- fluorite ZrO<sub>2</sub>, pressurized to 16 GPa: DFT (LDA) calculated E<sub>g</sub>^dir 3.930 eV; vs measured: ZrO2 (monoclinic, P21/c) at ambient pressure: smallest direct gap = 5.3 eV (electron energy loss spectroscopy)
- ScIn<sub>2</sub>AlN<sub>4</sub> (P4mm): DFT (PBE) calculated E<sub>g</sub>^dir 0.758 eV
- beta-Ga2O3 (C2/m): r²SCAN+D3(BJ) calculated E<sub>g</sub>^dir 2.983 eV; vs measured: smallest direct gap = 4.9 eV (β, ARPES)
- KNaH<sub>2</sub>S<sub>2</sub> (Pm): HSE06@PBE calculated E<sub>g</sub>^dir 3.886 eV
- GeC (P3m1), biaxially strained by -4.5% in the (0001) plane: PBEsol0 calculated E<sub>g</sub>^dir 5.126 eV
- CsBrF (I4/mmm), +0.75% biaxial strain in the (001) plane: HSE06@PBE calculated E<sub>g</sub>^dir 3.921 eV
- HfCl4 (P2/c): PBE+D3(BJ) calculated E<sub>g</sub>^dir 3.893 eV
- SnSSe, sheet: hybrid DFT (HSE06) calculated E<sub>g</sub>^dir 2.109 eV
- ordered GaSe<sub>0.75</sub>S<sub>0.25</sub>, two-dimensional structure: DFT (PBE) calculated E<sub>g</sub>^dir 1.988 eV
- half-Heusler TaFeSb (F-43m): DFT (PBEsol) calculated E<sub>g</sub>^dir 1.438 eV
- Sn<sub>2</sub>GaNbO<sub>6</sub> (P4/mmm): DFT (PBEsol) calculated E<sub>g</sub>^dir 0.898 eV
- rhombohedral GeSe: DFT (PBE) calculated E<sub>g</sub>^dir 0.495 eV; vs measured: GeSe (Pnma): smallest direct gap = 1.15 eV (single crystal, room-temperature absorption)
- 2H-AlP, uniaxial [11-20] strain of +1%: GW (G0W0 from PBE) calculated E<sub>g</sub>^dir 3.231 eV; vs measured: unstrained AlP (zincblende, F-43m): smallest direct gap = 3.63 eV (at zone centre, extrapolated to 0 K)
- InCu<sub>7</sub>O<sub>4</sub> (C2/m), biaxially strained by -3% in the (001) plane, cell otherwise fixed: HSE06+D3(BJ) calculated E<sub>g</sub>^dir 1.024 eV
- ordered Mg<sub>0.75</sub>Zn<sub>0.25</sub>Te (Cmmm): DFT (r2SCAN) calculated E<sub>g</sub>^dir 0.737 eV
- ordered SnSe<sub>0.2</sub>Te<sub>0.8</sub> (I4/mmm), fixed Pb<sub>5</sub>SeTe<sub>4</sub> cell: hybrid DFT (HSE06) (remark: doubtful: the k-points may have missed a band edge, or a crossing of bands) calculated E<sub>g</sub>^dir 0.266 eV
- CuScO<sub>2</sub> (R-3m), fixed CuInO<sub>2</sub> cell: HSE03+SOC calculated E<sub>g</sub>^dir 3.460 eV; vs measured: unstrained CuScO2 (3-layer polytype, R-3m): optical gap = 3.88 eV (powder, UV-vis absorption spectra)
- Se (P2<sub>1</sub>/c): r²SCAN+D3(BJ) calculated E<sub>g</sub>^dir 1.509 eV; vs measured: band gap = 1.74 eV (β)
- ZnCdSSe (Pm), -1% uniaxial strain along [010]: DFT (PBE) calculated E<sub>g</sub>^dir 0.792 eV; vs measured: Cd0.5Zn0.5S0.5Se0.5 (wurtzite, P63mc): band gap = 2.45 eV (film, 300 K, optical transmission)
- h-BN, uniaxial [11-20] strain of +1%: rev-vdW-DF2 calculated E<sub>g</sub>^dir 3.497 eV; vs measured: BN (hexagonal (h-BN), P63/mmc): smallest direct gap = 6.45 eV (film, doped, 300 K, photocurrent excitation spectroscopy)
- ordered GeS<sub>0.5</sub>Te<sub>0.5</sub> (R3m), biaxially strained by +1% in the (10-10) plane: HSE06@PBE calculated E<sub>g</sub>^dir 0.571 eV
- HfGe<sub>3</sub>Si<sub>2</sub>N<sub>8</sub> (C2): HSE06@PBE calculated E<sub>g</sub>^dir 3.228 eV
- fluorite-type SrCl2 (Fm-3m): DFT (PBE) calculated E<sub>g</sub>^dir 5.530 eV; vs measured: band gap = 7.5 eV (Cl K and L2)
- ordered Ge<sub>0.125</sub>Si<sub>0.875</sub> (P-43m), biaxially strained by -0.75% in the (001) plane: HSE06@PBE calculated E<sub>g</sub>^dir 0.890 eV
- TlGeI<sub>3</sub> (R3m): GW (G0W0 from PBE) calculated E<sub>g</sub>^dir 1.439 eV
- Ba<sub>2</sub>LaNbO<sub>6</sub> (C2/m), biaxially strained by -1.2% in the (001) plane: HSE06@PBE calculated E<sub>g</sub>^dir 5.147 eV
- La<sub>2</sub>ScAlO<sub>6</sub> (R-3), biaxially strained by +0.8% in the (0001) plane: HSEsol calculated E<sub>g</sub>^dir 6.174 eV
- rock salt CaS: revPBE+D3(BJ) calculated E<sub>g</sub>^dir 3.390 eV; vs measured: smallest direct gap = 5.3 eV
- LaYAl2O6 (P4/mmm): LAK calculated E<sub>g</sub>^dir 4.232 eV
- zinc blende CdSe (F-43m), pressurized to 8 GPa: GW (G0W0 from PBE) calculated E<sub>g</sub>^dir 1.575 eV; vs measured: CdSe (sphalerite, F-43m) at ambient pressure: band gap = 1.7 eV (300 K, direct)
- zinc blende ZnSe: GW (G0W0 from PBEsol) calculated E<sub>g</sub>^dir 2.058 eV; vs measured: band gap = 2.8 eV (bulk)
- InGaSeTe (R3m), biaxially strained by -2.4% in the (0001) plane: RPBE+D3 calculated E<sub>g</sub>^dir 0.866 eV